DFT results

At the DFT (r2SCAN) level, the nickel silicide NiSi₂ [I4/mcm, tetragonal] shows a volume of 12 Å³ per atom. In the lab, NiSi2 (Fm-3m) shows a volume of 13.17 Å³/atom (diffraction).
At the DFT (LDA) level, Si₆C₅Ge [P3m1, trigonal] shows a volume of 12 Å³ per atom.
At the AM05 level, GeTi₃O₈ [R3m, rhombohedral] shows a volume of 23 Å³ per atom.
At the DFT (PBE) level, ordered W₀.₁₂₅Mo₀.₈₇₅N [P6̄m2, hexagonal] (biaxial ε_∥ = -0.8%, (0001) plane) shows a volume of 10 Å³ per atom.
According to DFT (PBEsol), ordered NiSi₀.₂₅Ge₀.₇₅ [Pm, monoclinic] (biaxial ε_∥ = -1.5%, (010) plane) has a volume of 13 Å³ per atom.
According to DFT (PBEsol), Ti4Si3Ge [P2/m] (at 15 GPa) has a volume of 13 Å³ per atom.
According to PET-OMat-S+D3(BJ) (machine-learned potential), ordered MgSe₀.₂Te₀.₈ [I4̄, tetragonal] has a volume of 31 Å³ per atom.
At the DFT (LDA) level, NiAs-type CrSb shows a volume of 18 Å³ per atom. When it is measured, the volume is 19.88 Å³/atom (diffraction).
At the DFT (PBEsol) level, GeSi₂ [P3m1, trigonal] shows a volume of 21 Å³ per atom.
At the DFT (PBEsol) level, intermetallic Pt₃NiAl₄ [R3, rhombohedral] (biaxial ε_∥ = +2.4%, (0001) plane) shows a volume of 14 Å³ per atom.
At the DFT (LDA) level, ordered Zr₀.₅Ti₀.₅Se₂ [P2/c, monoclinic] shows a volume of 23 Å³ per atom. Experimentally, Zr0.5Ti0.5Se2 (P2/m) has a volume of 23.13 Å³/atom (diffraction).
According to DFT (PBE), PdNi9Al2 [P4/mmm] (-2% biaxial strain in the (001) plane) has a volume of 11 Å³ per atom.